Calculated properties

Calculations on chalcopyrite ZnGeP₂ (temperature: 300) with HSE06 yield a lattice thermal cond. κ_latt ∥ c (T = 300 K, HSE06, Boltzmann eq.) of 42.09 W/mK. When it is measured, the thermal conductivity is 36 W/(m K) (along c, 300 K).